Calculated properties

NiAs-type VP (P63/mmc) / DFT-PBEsol / density of states within about 0.2 eV of the Fermi level 0.611 states/eV per atom
monoclinic Ga5AlP2As4 (Pm) / DFT-PBEsol / lattice constant a 6.845 Å / lattice constant b 3.953 Å / lattice constant c 9.676 Å
wurtzite AlN (P63mc), (11-20) surface, 7.8 Å film / HSE03 / theoretical band gap 3.67 eV [experimental value: bulk AlN (adamantine, P63mc): band gap 6.2 eV (300 K)]
TaTe4 (P4/mcc) / DFT-r2SCAN / lattice constant a 6.617 Å / lattice constant c 6.919 Å / density 7.579 g/cm³ / mean distance to the nearest neighbour 2.892 Å / shortest distance between two atoms 2.892 Å [experimental value: a = 6.51, c = 6.81 Å (powder X-ray diffraction)]
monoclinic Mg4Zn2S3Te3 (Cm) / vdW-DF-C09 / energy of formation -0.97 eV per atom
orthorhombic HfZrNbN3 (Imm2) / DFT-PBE / energy of formation -1.47 eV per atom
Al2CTe, (11-20) slab, about 7 Å thick (on the ordered crystal's own axes) / WC / ionization potential 4.72 eV
monoclinic CdSn2O3 (C2/m), N-for-O substitution (NO) (next to 1 Cd and 3 Sn), 1 in 18 / PBEsol+D3(BJ) (remark: doubtful: it includes the strain energy of another functional's geometry) / substitution energy 3.57 eV
monoclinic ordered AlAs0.2Sb0.3P0.5 (Pm) / DFT-PBEsol / density 3.342 g/cm³ / mean distance to the nearest neighbour 2.427 Å / lattice constant a 6.997 Å / lattice constant b 4.050 Å / lattice constant c 16.64 Å / β of the conventional cell 98.05 °
trigonal ordered Ga0.5Al0.5P (P3m1), neutral H at an interstitial site (H_i), 36-atom cell, from the pure elements / SevenNet-0 (machine-learned potential) / defect formation energy 0.63 eV
Ag(110) surface, 8.8 Å film / DFT-PBE / surface energy 0.87 J/m² [experimental value: Ag (Fm-3m): mean surface energy 1.1 J/m²]
Ga4AlSb5 (R3m), (11-20) surface, 6.5 Å film / PBE+D3 (remark: doubtful) / work function 4.49 eV